Simulation summary

Formula  Space group  Method  Result  measured
MgCoMn<sub>3</sub>O<sub>8</sub>  R-3m, #166  DFT-HSE06  maximum absolute local magnetic moment on Mn (atomic-sphere integration) 2.70 μ_B; maximum absolute local magnetic moment on Co (atomic-sphere integration) 2.64 μ_B  -
RbPdRu<sub>2</sub>O<sub>8</sub>  C2/m, #12  DFT-HSE06  maximum absolute local magnetic moment on Ru (atomic-sphere integration) 0.67 μ_B; maximum absolute local magnetic moment on Pd (atomic-sphere integration) 0.52 μ_B; maximum absolute local magnetic moment on O (atomic-sphere integration) 0.23 μ_B  -
FeV<sub>2</sub>(PO<sub>4</sub>)<sub>3</sub>  P-1, #2  DFT-HSE06  maximum absolute local magnetic moment on Fe (atomic-sphere integration) 3.57 μ_B; maximum absolute local magnetic moment on V (atomic-sphere integration) 1.51 μ_B  -
Sr5Ca3Mn5Ti3O24  P1  DFT-HSE06  maximum absolute local magnetic moment on Mn (atomic-sphere integration) 2.57 μ_B  -
Cu4Te5O12Cl4  P4/n  DFT-HSE06  maximum absolute local magnetic moment on Cu (atomic-sphere integration) 0.72 μ_B  -
C<sub>6</sub>H<sub>20</sub>CuMnO<sub>16</sub>  P-1, #2  DFT-HSE06  maximum absolute local magnetic moment on Mn (atomic-sphere integration) 4.29 μ_B; maximum absolute local magnetic moment on Cu (atomic-sphere integration) 0.78 μ_B  -
Mg6FeO8  Fm-3m  DFT-HSE06  maximum absolute local magnetic moment on Fe (atomic-sphere integration) 1.90 μ_B  -
Ag<sub>2</sub>Mn<sub>3</sub>V<sub>3</sub>O<sub>12</sub>  C2/c, #15  DFT-HSE06  maximum absolute local magnetic moment on Mn (atomic-sphere integration) 4.24 μ_B; maximum absolute local magnetic moment on V (atomic-sphere integration) 0.16 μ_B  -
LiFe(CO<sub>3</sub>)(SO<sub>4</sub>)  P2<sub>1</sub>, #4  DFT-HSE06  maximum absolute local magnetic moment on Fe (atomic-sphere integration) 4.06 μ_B; maximum absolute local magnetic moment on O (atomic-sphere integration) 0.10 μ_B  -
BaCo(SeO<sub>4</sub>)<sub>2</sub>  R-3, #148  DFT-HSE06  maximum absolute local magnetic moment on Co (atomic-sphere integration) 2.66 μ_B  -
KMnCl<sub>3</sub>  Pnma, #62  DFT-HSE06  maximum absolute local magnetic moment on Mn (atomic-sphere integration) 4.49 μ_B  ordered moment = 3.78 μB (orthorhombic, for Mn, 1.4 K)
CsMgMn<sub>2</sub>Cl<sub>8</sub>  P-3, #147  DFT-HSE06  maximum absolute local magnetic moment on Mn (atomic-sphere integration) 4.07 μ_B  -
FeBAs<sub>2</sub>O<sub>6</sub>  C2/c, #15  DFT-HSE06  maximum absolute local magnetic moment on Fe (atomic-sphere integration) 4.00 μ_B  -
FeAsO<sub>4</sub>  P3<sub>1</sub>21, #152  DFT-HSE06  maximum absolute local magnetic moment on Fe (atomic-sphere integration) 3.88 μ_B; maximum absolute local magnetic moment on O (atomic-sphere integration) 0.12 μ_B  FeAsO4 (P21/c): ordered moment = 4.01 μB (for Fe, 4.2 K, time-of-flight neutron powder diffraction)
LiMn<sub>2</sub>Cr<sub>3</sub>O<sub>8</sub>  R3m, #160  DFT-HSE06  maximum absolute local magnetic moment on Mn (atomic-sphere integration) 3.98 μ_B; maximum absolute local magnetic moment on Cr (atomic-sphere integration) 2.44 μ_B  -
SrFeF<sub>5</sub>  Immm, #71  DFT-HSE06  maximum absolute local magnetic moment on Fe (atomic-sphere integration) 4.09 μ_B; maximum absolute local magnetic moment on F (atomic-sphere integration) 0.11 μ_B  -